Simulation summary

Q: What does PBE0@PBE give for monoclinic AlNbO4 in C2/m?
A: The calculated largest energy gap near the Fermi level is 6.278 eV and the calculated energy of the lowest unoccupied state relative to the highest occupied state is 6.278 eV.

Task: estimate the DD-r2SCANH result for neutral Se_i in LiH3Se2O6 in P1, #1 (72-atom cell).
Answer: calculated largest energy gap near the Fermi level 6.054 eV and calculated energy of the lowest unoccupied state relative to the highest occupied state 6.054 eV
Experimentally, undoped LiH3Se2O6 (Pc) has an optical gap of 4.9 eV (single crystal, 298 K, approximate value, optical absorption edge).

Task: estimate the CAM-B3LYP+SOC result for ScInS2 in P6_3/mmc, #194.
Answer: calculated largest energy gap near the Fermi level 3.418 eV and calculated energy of the lowest unoccupied state relative to the highest occupied state 3.418 eV

Task: estimate the DFT-HSE06 result for Cu_Al in sodalite-type Ca4Al6O13 (1 in 12).
Answer: calculated largest energy gap near the Fermi level 3.187 eV and calculated energy of the lowest unoccupied state relative to the highest occupied state 3.187 eV

Task: estimate the BEEF-vdW result for P substituting for Se (site 5 of 5) in In3Ga5Se5S3 in P3m1 (1 in 15).
Answer: calculated largest energy gap near the Fermi level 0.506 eV and calculated energy of the lowest unoccupied state relative to the highest occupied state 0.000 eV

Task: estimate the DFT-HSE06 result for Ru substituting for W in WO3 in P-421m (1 in 8) (remark: doubtful: the cell isn't fully relaxed).
Answer: calculated largest energy gap near the Fermi level 1.123 eV, calculated energy of the lowest unoccupied state relative to the highest occupied state 1.123 eV, M_tot per cell 2 μB and highest spin magnetic moment among all atomic sites 0.905 μB
In the lab, undoped WO3 (P21/c) shows a band gap of 2.75 eV (crystalline).

Q: What does DFT-r2SCAN give for Rb_Sr (8-fold site) in Sr2GeO4 in P2_1/c, #14 (1 in 8)?
A: The calculated largest energy gap near the Fermi level is 3.316 eV and the calculated energy of the lowest unoccupied state relative to the highest occupied state is 0.735 eV.

Q: What does DFT-r2SCAN give for Sr_Rb in RbNaMg2P2 in P4mm, #99 (1 in 8)?
A: The calculated largest energy gap near the Fermi level is 1.700 eV and the calculated energy of the lowest unoccupied state relative to the highest occupied state is 0.000 eV.

Task: estimate the r2SCANh result for neutral V_O (next to 3 Ga) in ZnGa2GeO6 in P-3m1, #164 (40-atom cell).
Answer: calculated largest energy gap near the Fermi level 0.800 eV and calculated energy of the lowest unoccupied state relative to the highest occupied state 0.800 eV

Q: What does DFT-HSE06 give for wurtzite-stannite Cu2ZnGeS4?
A: The calculated largest energy gap near the Fermi level is 1.818 eV and the calculated energy of the lowest unoccupied state relative to the highest occupied state is 1.818 eV.
In the lab, it shows a band gap of 2.1 eV (orthorhombic).

Q: What does rVV10 give for neutral Te_S (site 4 of 4) in WSTe in Cm, #8 (24-atom cell)?
A: The calculated largest energy gap near the Fermi level is 0.632 eV and the calculated energy of the lowest unoccupied state relative to the highest occupied state is 0.632 eV.

Q: What does DFT-HSE06 give for a neutral Tl interstitial in Tl3CoCl5 in I4/mcm (36-atom cell)?
A: The calculated largest energy gap near the Fermi level is 0.684 eV, the calculated energy of the lowest unoccupied state relative to the highest occupied state is 0.380 eV, the M_tot per cell is 11 μB and the highest spin magnetic moment among all atomic sites is 2.634 μB.

Q: What does PBEsol+D3(BJ) give for Ga7AlP8 in Pm?
A: The calculated largest energy gap near the Fermi level is 1.387 eV and the calculated energy of the lowest unoccupied state relative to the highest occupied state is 1.387 eV.

Q: What does HISS give for neutral V_S in Zn4SSeTe2 in Pmm2, #25 (32-atom cell)?
A: The calculated largest energy gap near the Fermi level is 2.547 eV and the calculated energy of the lowest unoccupied state relative to the highest occupied state is 2.547 eV.

Task: estimate the DFT-HSE06 result for Ge_B in SrB2PtO6 in R-3, #148 (12.5% Ge) (remark: doubtful: the cells may be in different spin or electronic states, so their differences needn't come from the stated change).
Answer: calculated largest energy gap near the Fermi level 1.914 eV and calculated energy of the lowest unoccupied state relative to the highest occupied state 1.472 eV

Task: estimate the DFT-HSE06 result for Rh_Ta in rhombohedral double perovskite Ba2BiTaO6 (1 in 4).
Answer: calculated largest energy gap near the Fermi level 1.078 eV, calculated energy of the lowest unoccupied state relative to the highest occupied state 0.591 eV, M_tot per cell 2 μB and highest spin magnetic moment among all atomic sites 1.171 μB
In experiments on Ba2BiTaO6 (R-3), the band gap is 3.2 eV (film, 40 nm, optical absorption).

Q: What does HISS give for Fe_Sn (3-fold site) in Sn3O4 in P2_1/c, #14 (1 in 12)?
A: The calculated largest energy gap near the Fermi level is 2.481 eV, the calculated energy of the lowest unoccupied state relative to the highest occupied state is 2.481 eV, the M_tot per cell is 4 μB and the highest spin magnetic moment among all atomic sites is 3.378 μB.
When Sn3O4 (P21/c) is measured, the band gap is 2.46 eV (powder, nanostructure, UV-vis diffuse reflectance).

Task: estimate the DSH result for Se_P in wurtzite-derived Mg2PN3 (1 in 6) (remark: doubtful).
Answer: calculated largest energy gap near the Fermi level 3.034 eV
Experimentally, undoped Mg2PN3 (Cmc21) has a band gap of 5.0 eV (powder, diffuse reflectance).

Task: estimate the HSE12 result for Li_Na in CsRbNa2S2 in P4mm, #99 (1 in 8).
Answer: calculated largest energy gap near the Fermi level 3.723 eV and calculated energy of the lowest unoccupied state relative to the highest occupied state 3.723 eV

Q: What does HSEsol give for Pt2CuS4 in P2/m, #10?
A: The calculated largest energy gap near the Fermi level is 0.905 eV and the calculated energy of the lowest unoccupied state relative to the highest occupied state is 0.905 eV.

Task: estimate the HLE17 result for neutral V_Al in Ga3AlN4 in I-42m, #121 (32-atom cell).
Answer: calculated largest energy gap near the Fermi level 2.251 eV and calculated energy of the lowest unoccupied state relative to the highest occupied state 0.000 eV
In the lab, Al0.25Ga0.75N (alloy) shows an optical gap of 4.2 eV (film, nanostructure, 10 K, approximate absorption edge, waveguide layer in GaN quantum dot heterostructure, photoluminescence excitation).

Task: estimate the DFT-HSE06 result for C_P (site 1 of 2) in Al2PAs in R3, #146 (1 in 8).
Answer: calculated largest energy gap near the Fermi level 1.242 eV and calculated energy of the lowest unoccupied state relative to the highest occupied state 0.000 eV

Q: What does DD-r2SCANH give for C substituting for N (6-fold site) in Mg5ZnN4 in Pmmn (1 in 16)?
A: The calculated largest energy gap near the Fermi level is 2.176 eV, the calculated energy of the lowest unoccupied state relative to the highest occupied state is 2.176 eV, the M_tot per cell is 1 μB and the highest spin magnetic moment among all atomic sites is 0.341 μB.

Q: What does DFT-HSE06 give for Cs substituting for Ba in BaC2 in C2/c (25% Cs)?
A: The calculated largest energy gap near the Fermi level is 2.877 eV, the calculated energy of the lowest unoccupied state relative to the highest occupied state is 0.067 eV, the M_tot per cell is 1 μB and the highest spin magnetic moment among all atomic sites is 0.106 μB.